Computed values

DFT (PBEsol) run on tetragonal GeP, (1 1 0) surface plane, 10.0 Å film finished: work function = 4.33 eV
PBEsol+DMFT run on VWBC (#6) finished: largest lasting moment of a d shell in the paramagnet = 0.151 μB, largest instantaneous moment of a d shell = 1.766 μB, mass enhancement of the quasiparticles = 1.143
DFT-LDA run on Mg4Au2Zn (#166), substitutional indium impurity at the zinc site (In_Zn), 1 in 7 finished: density of states within about 0.4 eV of the Fermi level = 0.287 states/eV per atom
DFT (PBEsol) run on CuBiSF2 (#63) (remark: without LO-TO splitting) finished: highest zone-center phonon = 461 cm⁻¹
optB88-vdW run on Fe3Ir (#59), (1 0 0) surface plane, 4.0 Å film finished: magnetic moment = 1.90 μB per atom
vdW-DF run on monoclinic FeAsO4, (0 1 0) surface plane, 12.2 Å film (remark: not the ground state) finished: largest spin moment on one atom = 4.024 μB
r2SCAN meta-GGA run on Ag2In2SeTe3 (C2) finished: formation energy = -0.41 eV per atom
HSE06 hybrid DFT run on LaCoO3 (#62), (0 0 1) surface plane, 10.8 Å film (remark: doubtful: it includes the strain energy of another functional's geometry) finished: surface energy = 1.23 J/m²
DFT (PBEsol) run on beta1-Cu3Al (Fm-3m), Ag substituting for Al, 1 in 8 (remark: doubtful) finished: substitution energy = 1.16 eV
HSE12s run on ScAlO3 (P21/m), (010) surface, 9.7 Å film finished: electron affinity = 1.44 eV
r2SCAN+rVV10 run on In5AlN2As4 (#156), substitutional tin impurity at the arsenic site (Sn_As) (site 1 of 4), 1 in 12 finished: substitution energy = 1.66 eV
r2SCAN+D3(BJ)-ATM run on 1T-TiTe2 (#164), substitutional antimony impurity at the titanium site (Sb_Ti), 1 in 9 finished: density of states within about 0.4 eV of the Fermi level = 0.423 states/eV per atom
SevenNet-l3i5+D3(BJ) (machine-learned potential) run on ThZr3N4I4 (#107) finished: shear modulus (Hill average) = 18.67 GPa, Young's modulus (Hill average) = 48.09 GPa, highest zone-centre vibration of the computed cell = 726.0 cm⁻¹, Poisson's ratio (Hill average) = 0.288
DFT (PBEsol) run on La2AgCu3 (#69) finished: density of states within about 0.4 eV of the Fermi level = 0.674 states/eV per atom
SCAN+rVV10 run on Cs2NbClI5 (#107) finished: density of states within about 0.4 eV of the Fermi level = 0.774 states/eV per atom
HSE06 hybrid DFT run on Ni8Al (#139), (0 0 1) surface plane, 3.5 Å film (remark: doubtful: it includes the strain energy of another functional's geometry) finished: surface energy = 1.72 J/m²
r2SCAN+SOC run on Pd8AuZn2 (#12), (0 0 1) surface plane, 11.8 Å film finished: work function = 4.66 eV
r2SCAN+rVV10 run on TlBr2I (#12) finished: theoretical widest gap near the Fermi level = 1.815 eV, theoretical gap between filled and empty levels = 1.815 eV
r2SCAN meta-GGA run on TaSnSe2 (#187) finished: lattice constant a = 3.434 Å, lattice constant c = 9.243 Å, density = 8.051 g/cm³, mean distance to the nearest neighbour = 2.680 Å, shortest distance between two atoms = 2.587 Å
HSE06 hybrid DFT run on MgZrSb, (100)-cut slab, about 11 Å thick (on the ordered crystal's own axes) finished: theoretical band gap = 0.00 eV
MS-PBEl run on Ti7NbN8 (R-3m) (remark: doubtful: it includes the strain energy of another functional's geometry) finished: formation energy = -1.58 eV per atom
PET-MAD-S 1.6 (machine-learned potential) run on rocksalt InP finished: volume = 20.7 Å³ per atom; vs observed: InP (F-43m): volume = 25.27 Å³/atom (diffraction)
DFT-LDA run on scheelite ScVO4, (0 0 1) surface plane, 13.2 Å film finished: ionization energy = 8.11 eV
r2SCAN meta-GGA run on PtPd2Cu (#63), (0 0 1) surface plane, 9.6 Å film finished: work function = 5.23 eV